PET-MAD-S 1.6+D3(BJ) (machine-learned potential) predicts that a nanosheet of ordered Hf0.75Ti0.25S2 (No. 10) (1 layer) has a cleavage energy of 0.37 J/m2.
PBE+D3(BJ) gives rock-salt HLi a volume per atom of 7.3 Å^3/atom. As measured, it has a volume of 8.16 Å³/atom (diffraction).